First-principles data

ZrRuFeSn (#216), +0.8% uniaxial strain along [110] by MACE-MPA-0 (machine-learned potential) → energy relative to the unstrained structure 0.734 meV/atom, uniaxial stress (tension positive) 1.817 GPa
AgSb3 (P4/mmm) by DFT-PBEsol → E_form 0.2 eV/atom
PdPt3S8 (P-3m1) by HSE06+D3(BJ) → calculated VBM–CBM gap 0.7 eV
ZnWF6 (#149) by DFT-r2SCAN → average volume per atom 12 A^3/atom
CoNi2AgAl4 (#123) by DFT-PBEsol → elastic constant C33 176.6 GPa, elastic constant C44 104.8 GPa, Poisson's ratio from the Hill-averaged bulk and shear moduli 0.333, longitudinal sound velocity vl (polycrystalline) 6.080 km/s, polycrystalline shear wave velocity 3.042 km/s, Debye temperature ΘD from the average sound velocity 436.2 K
NaAg2AlCl6 (#146) by DFT-HSE06 → calculated VBM–CBM gap 4.3 eV
LaNiPdAs2 (I-4m2), +1.5% biaxial strain in the (110) plane by DFT (LDA) → density of states N(E) averaged over approximately EF ± 0.2 eV 0.417 states/eV per atom
copper(II) stannate (CuSnO3) (#62) by LDA+U → magnetization M 0.2 Bohr magnetons per atom
Y4Sn2N (I4/mmm) by DFT-r2SCAN → density of states N(E) averaged over approximately EF ± 0.2 eV 0.800 states/eV per atom
M-yttrium tantalate (#15), +1% uniaxial strain along [100] by PET-OMAD-S (machine-learned potential) → lowest optical phonon frequency at Γ (imaginary shown as negative) 110.9 cm⁻¹
Au2Mn (#12) by DFT-PBEsol → magnetization M 1.3 Bohr magnetons per atom [measured: Au2Mn (tetragonal, I4/mmm): saturation moment per atom 1.13 μB (in a saturating field, field-induced ferromagnetic state, fields up to 300 kOe, pulsed-field magnetization)]
TiAlO3 (#148) by DFT-r2SCAN → average volume per atom 10 A^3/atom
TiMoCN (P-3m1) by DFT-r2SCAN → E_form -0.8 eV/atom
Sc4InYN6 (#12) by DFT-r2SCAN (remark: doubtful) → average electron effective mass 0.41 m_0
GaBNAs (#187), -2% biaxial strain in the (0001) plane by HSE06+D3 → calculated VBM–CBM gap 0.5 eV
ordered PtSe1.5Te0.5 (#156) by r2SCAN+D3(BJ) → density of states N(E) averaged over approximately EF ± 0.2 eV 0.254 states/eV per atom
Si2GeSn (P3m1) by SCAN → average volume per atom 24 A^3/atom
nine-layer rhombohedral barium ruthenate, -0.8% uniaxial strain along [0001] by DFT-r2SCAN → average volume per atom 14 A^3/atom [measured: unstrained BaRuO3 (R-3m): volume 13.78 Å³/atom (diffraction)]
Ti2N2Se (#164) by PET-OMat-S (machine-learned potential) → average volume per atom 13 A^3/atom
A15 Mo3Ge by PET-OMAD-S (machine-learned potential) → E_form -0.2 eV/atom [measured: formation enthalpy -21 kJ/mol]
Sr4Ir2Pt2C3N (#69) by DFT-PBEsol → density of states N(E) averaged over approximately EF ± 0.4 eV 0.363 states/eV per atom, shear modulus (VRH average) 47.54 GPa, isotropic Young's modulus in the Voigt–Reuss–Hill (VRH) scheme 124.0 GPa, maximum phonon frequency at Γ (simulation cell) 942.4 cm⁻¹, Poisson's ratio from the Hill-averaged bulk and shear moduli 0.304, longitudinal sound velocity vl (polycrystalline) 4.447 km/s
KIrTe2 (#164) by HLE17 (remark: doubtful) → hole conductivity effective mass (directional harmonic mean) 1.771 m_0
RuPdO2 (#166) by PET-OMAD-S (machine-learned potential) (remark: doubtful: the cell is unstable against strain in DFT) → elastic constant C11 210.4 GPa, elastic constant C12 214.2 GPa, elastic constant C13 153.9 GPa, elastic constant C33 560.6 GPa, elastic constant C44 61.19 GPa
Ni3Ag2Bi (#187) by DFT-PBEsol → density of states N(E) averaged over approximately EF ± 0.2 eV 0.825 states/eV per atom, shear modulus (VRH average) 38.72 GPa, isotropic Young's modulus in the Voigt–Reuss–Hill (VRH) scheme 104.9 GPa, elastic constant C11 183.6 GPa, elastic constant C12 104.1 GPa, elastic constant C13 79.68 GPa
ordered MgTe0.5S0.5 (#8) by DFT (LDA) → E_form -1.2 eV/atom
CaCdZnS3 (#8) by DFT-PBEsol (remark: without LO-TO splitting) → ω_max(Γ) 311 cm⁻¹
LuAlWO6 (#149) by AK13 → direction-averaged optical dielectric constant 4.089, orientationally averaged refractive index in the long-wavelength limit 2.022, birefringence Δn (ne − no) -0.100
Al6WO12 (#148), at 2 GPa by DFT-r2SCAN → lowest optical phonon frequency at Γ (imaginary shown as negative) 193.6 cm⁻¹, direction-averaged optical dielectric constant 3.928, orientationally averaged refractive index in the long-wavelength limit 1.982, birefringence Δn (ne − no) -0.036
ordered ZrTa0.5Nb0.5Ge (#71) by PET-OMat-S (machine-learned potential) → bulk modulus B 147 GPa
AlHfPtPd (F-43m) by TM → density of states N(E) averaged over approximately EF ± 0.2 eV 0.543 states/eV per atom, mean Fermi velocity ⟨vF⟩ 4.916 10⁵ m/s
Zr4Rh4Bi3Sb (P-43m) by DFT-HSE06 (remark: doubtful: it includes the strain energy of another functional's geometry) → enthalpy of mixing ΔH_mix from the F-43m end members ZrRhSb and ZrRhBi 1.525 meV/atom
Hg2AtBr3 (#8) by r2SCAN+D3(BJ) → maximum phonon frequency at Γ (simulation cell) 230.4 cm⁻¹, enthalpy of mixing ΔH_mix from the Cmc21 end members HgAt2 and HgBr2 3.043 meV/atom